DFT results

hexagonal Hf2Ti2Al3 [P6/mmm]
functional: PET-OMat-S (machine-learned potential)
compression modulus: 110 GPa

cubic PdSiTe [F-43m]
functional: HSE
compression modulus: 96 GPa

tetragonal Mn2FeGa [P4/mmm]
functional: GGA-PBEsol
compression modulus: 188 GPa

tetragonal Ga4P2AsSb [P-4m2]
functional: GGA-PBEsol
compression modulus: 71 GPa

cubic caesium auride oxide [Pm-3m]
functional: SevenNet-0 (machine-learned potential)
compression modulus: 16 GPa

Mg2Hf2Zr [I4/mmm]
functional: PET-OMAD-S (machine-learned potential)
compression modulus: 68 GPa

tetragonal CaRuN [P42/mmc]
functional: HSE
compression modulus: 132 GPa

hexagonal titanium(II) telluride [P-6m2]
functional: GGA-PBEsol
compression modulus: 101 GPa

rhombohedral SiBiSe3 [R-3]
functional: rVV10
compression modulus: 30 GPa

SnPtS4 [Imma]
functional: PET-MAD-S 1.6 (machine-learned potential)
compression modulus: 47 GPa

Ta2WNb2C5 [P3m1]
functional: GGA-PBEsol
compression modulus: 317 GPa

rhombohedral CaBi2SnO6 [R3]
functional: HSE
compression modulus: 60 GPa

rhombohedral W4Pt [R-3m]
functional: GGA-PBEsol
compression modulus: 307 GPa

tetragonal Y2VAsO8 [I-4m2]
functional: GGA-PBEsol
compression modulus: 137 GPa

tetragonal Sr3CaS3O [P4/mmm]
functional: SG4
compression modulus: 58 GPa

Cu2HgSiSe2Te2 [Fmm2]
functional: PET-OMAD-S (machine-learned potential)
compression modulus: 58 GPa

rhombohedral SrBi2S4 [R-3m]
functional: rVV10
compression modulus: 41 GPa

tetragonal LiSc2AuO2Te2 [P-4m2]
functional: MACE-MPA-0 (machine-learned potential)
compression modulus: 67 GPa

CsCl-type iron monosilicide
functional: r²SCAN
compression modulus: 270 GPa
experiment: bulk modulus = 225 GPa (powder, experimental equation of state to 67 GPa)

Zn4S3Te [Cm]
functional: Stillinger-Weber (force field)
compression modulus: 86 GPa

trigonal Co2Al3 [P-3m1]
functional: SevenNet-l3i5 (machine-learned potential)
compression modulus: 155 GPa

monoclinic Sc2SiGeO7 [Cm]
functional: MACE-MPA-0 (machine-learned potential)
compression modulus: 148 GPa

hexagonal SrAl2P2 [P63/mmc]
functional: GGA-PBEsol
compression modulus: 68 GPa

rhombohedral BaPbSSe [R3m]
functional: GGA-PBEsol
compression modulus: 49 GPa